Compound & Symmetry & Case & Functional & Remark & Result & experiment \\
\hline
ZnS (zinc sulfide) & P3m1, #156 & -1.2% uniaxial strain along [0001] & GGA-PBEsol & - & CBM effective mass 0.17 mₑ & unstrained ZnS (phase not stated): electron mass 0.28 m_e (300 K) \\
CsCl-type ZrRu & - & - & GGA-PBE & without LO-TO splitting & maximum zone-center phonon frequency (no LO-TO splitting) 181 cm⁻¹ & - \\
cubic perovskite potassium tantalate & - & -3% uniaxial strain along [111] & GGA-PBE & - & mean clamped-ion dielectric constant 5.487; long-wavelength index of refraction (isotropic average) 2.342; optical anisotropy Δn (n_e − n_o) -0.032 & unstrained KTaO3 (Pm-3m): electronic permittivity 4.592; unstrained KTaO3 (cubic, Pm-3m): refractive index 2.24 (single crystal, at 623 nm) \\
W₂MoGe₂Si₄ & Cm, #8 & -4.5% uniaxial strain along [010] & TPSS & - & DOS near E_F (about ±0.2 eV) 0.190 states/eV per atom & - \\
In2AsSb & P-4m2 & - & MACE-MPA-0 (machine-learned potential) & - & volume 32.9 Å³/atom & - \\
RbBa₂PCl₂ & P-6m2, #187 & - & PET-OMat-S (machine-learned potential) & - & bulk modulus K 23 GPa & - \\
Ni₂Cu & P-3m1, #164 & - & GGA-PBEsol & - & volume 10.7 Å³/atom & - \\
VO₂ (vanadium dioxide) & Fm-3m, #225 & - & PET-OMat-S (machine-learned potential) & - & energy per atom referenced to the C2/m structure 187.7 meV per atom & - \\
HfW2S3Se3 & - & sheet, +1.5% biaxial strain in its plane & GGA-PBE & doubtful & ionization energy 5.66 eV & - \\
vysotskite (PdS) & P42/m & - & GGA-PBEsol & - & volume 16.9 Å³/atom & volume 17.08 Å³/atom (diffraction) \\
KLiTa2O6 & R3 & - & GGA-PBEsol & - & volume 12.3 Å³/atom & - \\
Sc₃AlN₄ & P-6m2, #187 & - & DFT-LDA & - & volume 12.1 Å³/atom & - \\